DFT (r2SCAN) predicts that orthorhombic Ti2Pd3Al (Cmmm) has an average Bader charge of Ti of 1.34 e, an average Bader charge of Pd of -1.46 e and an average Bader charge of Al of 1.70 e.
r²SCAN+rVV10 gives monoclinic C12H10N2O5Pb (Cc) an electron effective mass of 8.00 mₑ.
DFT (r2SCAN) predicts that orthorhombic Sr2HgF6 (Immm) has a Pugh's ratio B/G of 3.18, a longitudinal sound velocity of 4.50 km s⁻¹, a S-wave velocity VS of 2.12 km s⁻¹, an average speed of sound of 2.38 km s⁻¹, a ΘD of 284 K and a minimum phonon thermal conductivity of 0.78 W/(m·K).
DFT (r2SCAN) gives La2AlCrS6 (P21/c) a distance between the nearest aluminum and sulfur atoms of 2.39 angstrom, a distance between the nearest chromium and sulfur atoms of 2.41 angstrom and a distance between the nearest lanthanum and sulfur atoms of 2.87 angstrom.
r²SCAN+rVV10 gives monoclinic Pu2I2Cl3 (C2/m) a density-of-states mass of conduction electrons of 10 mₑ, an effective density of states at the conduction band edge at 300 K of 8.4e+20 cm^-3, a CB1–CB2 separation within the CBM spin channel of 0.18 eV, a separation between Ec↑ and Ec↓ of 1.37 eV, a hole mass of 17 mₑ and an effective hole mass for density of states calculations of 15 mₑ.
r²SCAN+rVV10 gives trigonal tribarium diantimonide (P-3m1) an effective mass of electrons in the (001) plane of 0.42 mₑ and an electron effective mass along the c axis of 0.36 mₑ.
DFT (r2SCAN) gives LaMg2Sn2 (P4/mmm) a reflectance at 450 nm of 49 %, a reflectance at 550 nm of 56 %, a reflectance at 633 nm of 55 % and a reflectance at 650 nm of 56 %.
r²SCAN+rVV10 gives Tl3GeF7 (Cm) an electron effective mass of 0.90 mₑ.
DFT (r2SCAN) predicts that tetragonal Ta2Pt3Zn (P4/mmm) has a formation enthalpy of -0.7 eV atom⁻¹.
DFT (r2SCAN) gives Ti3TaNb4 (Immm) a free-carrier plasma frequency of 5.19 eV, an RMS Fermi velocity of 3.68 ×10⁵ m/s, a λ × ρ0 of 7.11 ×10⁻¹⁶ Ω m², an ωp,min of 4.13 eV, a maximum plasma energy ħω_p of 5.68 eV and a ρλ product along the best axis of 5.88 ×10⁻¹⁶ Ω m².
DFT (r2SCAN) gives monoclinic Y3Ir2Sn4 (C2/m) an elastic modulus c44 of 32.6 GPa, an elastic modulus c55 of 31.5 GPa, an elastic modulus c66 of 64.8 GPa, an elastic modulus c15 of -2.7 GPa, an elastic modulus c25 of 5.2 GPa and an elastic modulus c35 of -28.9 GPa.
DFT (r2SCAN) predicts that Ba3PdAg (Cmcm) has a density of 5.13 g/cm³.
hybrid DFT (HSE06) gives monoclinic Ca3CoMnO6 (C2/c) a theoretical Eg (direct) of 3.60 eV. Experimentally, Ca3CoMnO6 (R-3c) has a band gap of 1.73 eV (film, UV-visible absorption).
DFT (r2SCAN) predicts that AgPtTeO6 (C2/c) has an energy separation to the next valence band of the same spin of 0.14 eV.
DFT (r2SCAN) gives Mg3TcH7 (P63/mmc) an effective mass of electrons in the (001) plane of 1.1 mₑ and an electron effective mass along the c axis of 1.4 mₑ.
DFT (r2SCAN) gives Hf2Ir6B (Fm-3m) a DOS at EF with SOC of 0.33 per eV per atom and an E_coh with spin-orbit coupling of 7.18 eV atom⁻¹.